Calculated properties

When unstrained GaSe (P63/mmc) is measured, the volume is 24.24 Å³/atom (diffraction). Calculations on gamma-GaSe in R3m (+1.6% uniaxial strain along [11-20]) with rVV10 yield a volume per atom of 25.8 Å^3/atom.